Computed values

HSE06@PBE gives InGa₃O₆ in Cm a calculated energy band gap of 3.21 eV. Experiment gives (In0.25Ga0.75)2O3 (alloy) a band gap of 4.55 eV (film).
r2SCAN meta-GGA predicts that GeSiO4 in Cmmm has a calculated energy band gap of 4.06 eV.
PW91 gives C54 TiSi₂ (ε_[010] = +2.4%, uniaxial) a calculated energy band gap of 0.00 eV. In experiments on unstrained TiSi2 (Fddd), the band gap is 0 eV (a metal, no gap).
GGA-PBE predicts that TiPdSi₄ in F222 (at a pressure of 20 GPa) has a calculated energy band gap of 0.00 eV.